Calculated properties

monoclinic WO3 (P21/c), +1% uniaxial strain along [010] by PBEsol (remark: doubtful: the cells may differ in a second way, such as a distortion that only some of them made, so their differences needn't come from the stated change) -> calculated electronic band gap 1.38 eV [measured: WO3 (P21/c): band gap 2.6 eV (n-type)]
NbYN2 (R-3m, rhombohedral) by PBEsol+DMFT -> calculated electronic band gap 0.00 eV
Al7Ru (P-1, triclinic) by PBEsol -> calculated electronic band gap 0.00 eV
ReNbSe2Te2 (P3m1, trigonal) by optB88-vdW -> calculated electronic band gap 0.00 eV
Ta2TiMoP4 (Pmm2) by rMS-RPBEl -> calculated electronic band gap 0.00 eV
CuZrY4 (P4/mmm, tetragonal) by PBEsol -> calculated electronic band gap 0.00 eV
Nb2Ba4O9 (P6_3/m, hexagonal) by r2SCAN+D3(BJ) -> calculated electronic band gap 4.13 eV
Co4Ni (Immm), +2.4% biaxial strain in the (100) plane by HSE06 -> calculated electronic band gap 0.00 eV
Ti2Ru4IrAl3 (P4mm) by HSE06 -> calculated electronic band gap 0.00 eV
platinum(II) sulfide (P4_2/mmc, tetragonal), (100) biaxial strain, ε = -4.5% by M11 -> calculated electronic band gap 6.03 eV [measured: unstrained PtS (P42/mmc): band gap 0.64 eV (thermal gap)]
MoTa2 (Cmcm, orthorhombic) by HSEsol+SOC -> calculated electronic band gap 0.00 eV
ZnCdMgTe2Se (C2, monoclinic) by PBEsol+D3(BJ) -> calculated electronic band gap 1.11 eV
zirconium disilicide (Cmcm, orthorhombic), (001) biaxial strain, ε = -1% by HSE06 -> calculated electronic band gap 0.00 eV [measured: unstrained ZrSi2 (Cmcm): band gap 0 eV (metallic, no gap)]
InTi2C MAX phase, -0.75% [0001] uniaxial strain by r2SCAN -> calculated electronic band gap 0.00 eV [measured: unstrained InTi2C (P63/mmc): band gap 0 eV (a metal, no gap)]
tetragonal scheelite BiVO4 (I41/a), +2% biaxial strain in the (001) plane by r2SCAN -> calculated electronic band gap 2.44 eV
Sn2Pb2Se2TeS (Cm, monoclinic), -1.6% [010] uniaxial strain by HSE06 (remark: doubtful: the cells may differ in a second way, such as a distortion that only some of them made, so their differences needn't come from the stated change) -> calculated electronic band gap 0.48 eV
MgSrO4 (C2, monoclinic) by DD-RSH-CAM -> calculated electronic band gap 7.40 eV
CsRbH2Br4 (I422), on the lattice of CsRbH2Cl4 by PBEsol+D3 -> calculated electronic band gap 4.63 eV
Be2Si2BiSb3 (C2, monoclinic) by HSE06 -> calculated electronic band gap 0.86 eV
1T-zirconium ditelluride (P-3m1, trigonal), +4.5% [1-100] uniaxial strain by HSE06+D3(BJ) -> calculated electronic band gap 0.00 eV
TiPt6Pd (P4/mmm), +2% biaxial strain in the (001) plane by LDA -> calculated electronic band gap 0.00 eV
Y2InScN4 (Cm, monoclinic) by PBEsol -> calculated electronic band gap 0.90 eV
SrBaNaO6I (F-43m, cubic) by PBEsol -> calculated electronic band gap 2.55 eV
Sr3BaO4 (Pm-3m, cubic), (001) biaxial strain, ε = -2% by HSE06 -> calculated electronic band gap 3.70 eV
Cu2Si (Cmcm, orthorhombic) by r2SCAN -> calculated electronic band gap 0.00 eV
yttrium orthovanadate (I4_1/amd, tetragonal), ε = +1.5% along [001], all other strain components zero by HSEsol -> calculated electronic band gap 4.32 eV [measured: unstrained YVO4 (I41/amd): band gap 3.8 eV]
indium monoxide (I4/mmm, tetragonal), pressurized to 2 GPa by WC -> calculated electronic band gap 0.68 eV
PbAt2 (Cmc2_1, orthorhombic) by HSE06 -> calculated electronic band gap 2.10 eV
ZrRb2Cl2I4 (C2/m, monoclinic), (001) biaxial strain, ε = +0.5% by HSE06 -> calculated electronic band gap 2.95 eV
SnSi5 (Imm2, orthorhombic) by HSE03 -> calculated electronic band gap 0.69 eV
manganese aluminum boride MAB phase (Cmmm, orthorhombic), +1% [100] uniaxial strain by HSE06 -> calculated electronic band gap 0.00 eV [measured: unstrained Mn2AlB2 (Cmmm): band gap 0 eV (metallic, no gap)]
AlMgCu6 (Fm-3m, cubic) by HISS+SOC -> calculated electronic band gap 0.00 eV